Simulation summary

Compound  Space group  Case  Functional  Result  lab value
orthorhombic In2Al2NP3  Pmm2  -3% uniaxial strain parallel to [010]  MVS  computed min. direct gap 0.798 eV  -
monoclinic WMo2S2Se4  Cm  +1.2% uniaxial strain parallel to [010]  rVV10  computed min. direct gap 1.182 eV  -
tetragonal Sr4PbTe5  I4/m  -  GLLB-SC  computed min. direct gap 3.196 eV  -
MgZrN2  I41/amd  -2% biaxial strain in the (001) plane  HSE06  computed min. direct gap 1.693 eV  -
Hf2TiS4Se2  P3m1  on the lattice of Hf2SnS4Se2  TASK  computed min. direct gap 0.818 eV  -
rhombohedral RhAl3S6  R-3  +1.6% uniaxial strain parallel to [0001]  r2SCAN  computed min. direct gap 1.335 eV  -
rhombohedral zinc germanium nitride (ZnGeN2)  R-3m  (10-10) in-plane biaxial strain of +2%, no out-of-plane cell relaxation  mBJ  computed min. direct gap 2.340 eV  unstrained ZnGeN2 (orthorhombic, Pna21): band gap = 3.3 eV (direct)
wurtzite zinc sulphide  -  -  LDA  computed min. direct gap 1.957 eV  band gap = 3.91 eV (2H, 2 K, gap at Gamma)
orthorhombic ordered Sr0.25Ca0.75S  Cmmm  -  HSE06  computed min. direct gap 3.389 eV  -
tetragonal ordered In0.8Ga0.2N  I-4  -  HSE06  computed min. direct gap 0.901 eV; directionally averaged hole effective mass (harmonic mean) 0.214 m₀  In0.8Ga0.2N (alloy, P63mc): band gap = 0.98 eV (film, 10 K, photoluminescence)
orthorhombic carbon diselenide (CSe2)  Cmce  at 3 GPa  HISS  computed min. direct gap 2.459 eV  -
emplectite CuBiS2  -  -0.8% uniaxial strain parallel to [001]  r2SCAN+D3(BJ)-ATM  computed min. direct gap 0.852 eV  unstrained CuBiS2 (Pnma): band gap = 1.65 eV (approximate value)
rhombohedral CsAuBr6  R-3  -  HSE06  computed min. direct gap 1.567 eV  -
triclinic Cu2InAlOSe3  P1  -  GW (G₀W₀@HSE06)  computed min. direct gap 0.896 eV  -
orthorhombic Ca3Sn2O7  Cmmm  -  PBEsol  computed min. direct gap 2.091 eV  -
trigonal CsRbLiInH6  P3m1  -  HSE06  computed min. direct gap 2.710 eV  -
monoclinic Mg2ZnO3  Cc  -  DD-r2SCANH  computed min. direct gap 5.806 eV  -
monoclinic ordered Hg0.25Zn0.75S  Cm  at 1 GPa  HSE06  computed min. direct gap 2.284 eV  -
BaTiS3  C2/m  on the lattice of BaHfS3  HSE06  computed min. direct gap 0.922 eV  unstrained BaTiS3 (hexagonal room-temperature phase, P63cm): band gap = 0.3 eV (300 K, scanning tunnelling spectroscopy)
cubic sodium antimonide  -  +1% uniaxial strain parallel to [001]  vdW-DF-cx  computed min. direct gap 0.486 eV  Na3Sb (hexagonal, Na3As type, P63/mmc): band gap = 1.1 eV (n-type)
tetragonal Ba4SbTe2I  I4/mmm  in the unit cell of Ba4SbTe2Br  HSE06  computed min. direct gap 1.173 eV  -
Na3LaO3  Pm-3m  -  r2SCAN0  computed min. direct gap 3.207 eV  -
tetragonal BaPbF4  P4/mmm  -  DD-r2SCANH  computed min. direct gap 8.425 eV  -
rhombohedral hafnium diselenide (HfSe2)  R-3m  -  GW (G₀W₀@HSE06)  computed min. direct gap 2.642 eV  HfSe2 (1T, P-3m1): smallest direct gap = 2.02 eV (reflectivity)